crystal  space group  functional  remark  result  lab value
hafnium disulfide/MoₓW₁₋ₓSe₂ (x = 0.75) van der Waals heterostructure  -  HSE06 with r2SCAN's spin-orbit shift  -  theoretical lower sheet's gap 1.78 eV; theoretical upper sheet's gap 2.01 eV  -
PbFCl-type calcium hydride bromide (001) on top of cubic silicon(100), lattice match 2  -  r2SCAN+rVV10 with HSE06 band edges  -  valence offset (film less substrate) -2.38 eV; conduction offset (film less substrate) 1.66 eV  -
chalcopyrite CaGeN₂(001) on top of tetragonal Si₃Ge(110) [diamond structure (100)]  -  r2SCAN+rVV10 with HSE06 band edges  -  valence offset (film less substrate) -0.877 eV; conduction offset (film less substrate) 2.31 eV  -
fcc gold(110)/orthorhombic calcium manganite (100) Schottky contact  -  r2SCAN+rVV10 with HSE06 band edges  this method failed a lab check: a barrier's change between two metals on one substrate  electron barrier 0.232 eV; hole barrier 1.68 eV  -
titanium/zinc sulfide (110) interface  -  r2SCAN with HSE06 band edges  this method failed a lab check: a barrier's change between two contacts on one III–V crystal; this method failed a lab check: a barrier's change between two nitrides or other such compounds on Si or Ge  electron barrier 0.605 eV; hole barrier 2.75 eV  Ti on ZnS: Schottky barrier for electrons 1.1 eV (298 K, vacuum-cleaved surface, photoresponse)
cubic cobalt monosilicide (100) on top of PbFCl-type lanthanum fluorosulfide (001)  -  r2SCAN+rVV10  -  shortest distance across 2.28 Å; interface dipole -0.0207 eV  -
cubic TbNiSb(100) on top of cubic strontium titanate (100), lattice match 2  -  r2SCAN+rVV10 with HSE06 band edges  4f levels left out  valence offset (film less substrate) 3.23 eV; conduction offset (film less substrate) 0.343 eV  -
Li₂Cu₃  P-1  DFT-r2SCAN  -  energy of formation -0.02 eV per atom  -
CaFI/zirconium disulfide van der Waals heterostructure  -  r2SCAN+rVV10 with HSE06 band edges  -  electron barrier from the lower sheet into the upper 3.21 eV  -
rhombohedral Y₆WO₁₂(10-11) on top of monoclinic yttrium orthosilicate (20-1)  -  r2SCAN+rVV10 with HSE06 band edges  -  valence offset (film less substrate) 0.266 eV; conduction offset (film less substrate) -1.88 eV  -
hexagonal carbon(0001) on top of λ-LaBO₃(100)  -  r2SCAN+rVV10  this method failed a lab check: work of separation  work of separation 0.354 J/m²  -
single-layer zirconium disulfide/dicalcium nitride  -  r2SCAN+rVV10  the sheet didn't stay whole  unrelaxed work of separation 2.34 J/m²; spacing 2.28 Å; work function of the contact 3.59 eV; change of vacuum level on adding the sheet 1.58 eV  -
tetragonal Hf₅Te₄(110) on top of tetragonal InGaSb₂(100) [zincblende (110)]  -  r2SCAN+rVV10  -  shortest distance across 2.92 Å; interface dipole -0.829 eV  -
Zr impurity in Ag at T = 750 K  -  DFT-r2SCAN  -  free energy of segregation to grain boundaries -0.144 eV; segregation energy at the deepest site -0.243 eV; volume added per dissolved atom 4.83 Å³  -
Y₃Si₅/indium phosphide (100) interface  -  DFT-r2SCAN  -  interface energy -0.0783 J/m²  -
AlB2-type ZrB₂  P6/mmm  DFT-r2SCAN  -  volume 10.3 Å³ per atom  volume 10.18 Å³/atom (diffraction)
PbHfO3/PbSnO3 on PbSnO3(001)  -  a dielectric-dependent hybrid with spin–orbit coupling  this method failed a lab check: barrier for electrons  electron barrier from the first layer into the second -0.814 eV  -
I-42d CdSiAs2(110) on P21/c NdS2(100)  -  r2SCAN+rVV10  -  work of separation 0.593 J/m²; shortest distance across 2.32 Å; interface dipole 0.0918 eV  -
body-centered tetragonal indium(110) on top of silicon carbide (110) (F-43m)  -  r2SCAN+rVV10  -  shortest distance across 2.27 Å; interface dipole -0.972 eV  -
single-layer α-In₂Se₃ (octahedral indium down)/chromium(110)  -  r2SCAN+rVV10 with HSE06 band edges  the sheet didn't stay whole; this method failed a lab check: a barrier's change between two contacts, against spectra  electron barrier 0.455 eV; hole barrier 1.08 eV  -
Ca₃AsCl₃  Pm-3m  an estimate of the branch point (r2SCAN)  -  height of the branch point above the valence-band top 0.46 eV  -
O in Cu at 400 K  -  DFT-r2SCAN  -  free energy of segregation to grain boundaries -0.897 eV; segregation energy at the deepest site -1.21 eV; volume added per dissolved atom 11.5 Å³  -
P4/mmm MnGa(110) on Fd-3m C(110), fit 2  -  r2SCAN+rVV10  -  shortest distance across 1.96 Å  -
hexagonal PtSb(10-10) on top of tetragonal copper dialuminide (101), lattice match 3  -  r2SCAN+rVV10  -  work of separation 1.80 J/m²; shortest distance across 2.45 Å; contact potential -0.0399 eV  -
iridium/cadmium selenide (0001) interface  -  r2SCAN with HSE06 band edges  this method failed a lab check: a barrier's change between two contacts on one III–V crystal; this method failed a lab check: a barrier's change between two nitrides or other such compounds on Si or Ge  electron barrier 0.111 eV; hole barrier 1.30 eV  -
cubic MgSe₂(100) on top of hexagonal cadmium selenide (10-10)  -  r2SCAN+rVV10 with HSE06 band edges  -  valence offset (film less substrate) 0.156 eV; conduction offset (film less substrate) 1.36 eV  -
ruthenium/zinc selenide (001) interface  -  DFT-r2SCAN  -  interface energy 1.74 J/m²  -
Ba4Y3F17  P1  DFT-r2SCAN  -  energy of formation -4.38 eV per atom  -
B2 ErMg(100)/cubic strontium zirconate (100) Schottky contact  -  r2SCAN+rVV10 with HSE06 band edges  this method failed a lab check: a barrier's change between two metals on one substrate; 4f levels left out  electron barrier 0.502 eV; hole barrier 4.35 eV  -
monoclinic neodymium diselenide (100) on top of cubic germanium(110), lattice match 2  -  r2SCAN+rVV10 with HSE06 band edges  4f levels left out  valence offset (film less substrate) -0.483 eV; conduction offset (film less substrate) -0.710 eV  -
interface between tungsten(110) and scandium oxide (110) (bixbyite type)  -  r2SCAN+rVV10  -  spacing 1.78 Å  -
tetragonal rubidium azide (112) on top of tetragonal copper gallium telluride (110)  -  r2SCAN+rVV10 with HSE06 band edges  -  valence offset (film less substrate) -2.65 eV; conduction offset (film less substrate) 1.71 eV  -